crystal	space group	case	experimental value	theory	remark	result
LiCrSe2	-	(11-20) film, about 7 Å thick ({110} on the underlying cubic axes)	-	HSEsol	-	largest spin moment on one atom 3.146 μB
nickel oxalate	P21/c	Cu replacing Ni (CuNi), 1 out of 4	-	r2SCAN meta-GGA	not the ground state; doubtful	largest spin moment on one atom 1.702 μB
VAlO3	P21/m	(100) slab, d_slab = 9.8 Å	-	r2SCAN+D3(BJ)	not the ground state	largest spin moment on one atom 1.694 μB
thallium nickelate	Pnma	(001) slab, d_slab = 5.2 Å	-	HISS	-	largest spin moment on one atom 0.975 μB
HCoOCl	P63mc	-	-	DFT (PBEsol)	-	largest spin moment on one atom 2.524 μB
Cs2LiFeCl6	Fm-3m	(110) slab, d_slab = 10.6 Å	-	r2SCAN+rVV10	not the ground state	largest spin moment on one atom 4.058 μB
clinopyroxene cobalt metagermanate	-	-	ordered moment = 4.39 μB (single crystal, for Co, 3 K, single-crystal neutron diffraction)	GAM	-	largest spin moment on one atom 2.626 μB
Ti6WO12	R-3	(10-11) slab, d_slab = 11.3 Å	-	HSE06 hybrid DFT	-	largest spin moment on one atom 0.704 μB
nickel oxide	R-3m	-	ordered moment = 1.8 μB (NaCl type, rhombohedrally distorted, for Ni)	DFT-LDA	-	largest spin moment on one atom 1.227 μB
LaBrI2	-	Se replacing Br (SeBr) in a sheet, 1 out of 8	-	SCAN+rVV10	doubtful: differences from other cells or methods may come from unequal k-meshes, smearings or other settings	largest spin moment on one atom 0.486 μB
Gd2Bi2S3O3	Cm	-	-	HSE06 hybrid DFT	-	largest spin moment on one atom 6.846 μB
europium orthovanadate	I41/a	(001) slab, d_slab = 11.3 Å	-	r2SCAN meta-GGA	-	largest spin moment on one atom 6.051 μB
Cs2CuMnCl6	I4/mmm	-	-	DFT-LDA	-	largest spin moment on one atom 4.309 μB
KGdS2	R-3m	-	-	PBEsol+SOC	-	largest spin moment on one atom 6.734 μB; largest orbital moment on one atom, in size 0.031 μB
CaMn2NP	-	(100) film, about 7 Å thick (on the ordered crystal's own axes)	-	HSE12s	-	largest spin moment on one atom 3.218 μB
perovskite potassium vanadium trifluoride	Pm-3m	-	-	PBEsol+U	not the ground state	largest spin moment on one atom 2.397 μB
SrCu2SiS4	I-42m	In replacing Si (InSi), 1 out of 4	-	r2SCAN+D3(BJ)-ATM	-	largest spin moment on one atom 0.063 μB
zircon-type gadolinium vanadate	-	-	-	r2SCAN meta-GGA	-	largest spin moment on one atom 6.934 μB
strontium orthostannate	P42/ncm	Ru replacing Sn (RuSn), 1 out of 4	-	r2SCAN meta-GGA	doubtful	largest spin moment on one atom 1.250 μB
kesterite-type CZTS	-	W replacing Sn (WSn), 1 out of 4	-	r2SCAN meta-GGA	doubtful	largest spin moment on one atom 1.123 μB
perovskite copper selenite	-	-	CuSeO3 (monoclinic, P21/c): ordered moment = 0.46 μB (for Cu, 1.5 K, neutron diffraction)	mTASK	-	largest spin moment on one atom 0.684 μB
Ba3NiO4	R-3c	-	-	PBEsol+SOC	-	largest spin moment on one atom 1.249 μB; largest orbital moment on one atom, in size 0.111 μB
Cs2IrOCl5	Cmcm	(001) slab, d_slab = 8.6 Å	-	DFT-LDA	-	largest spin moment on one atom 0.916 μB
YTiSi2O7	C2	-	-	HLE16	-	largest spin moment on one atom 1.026 μB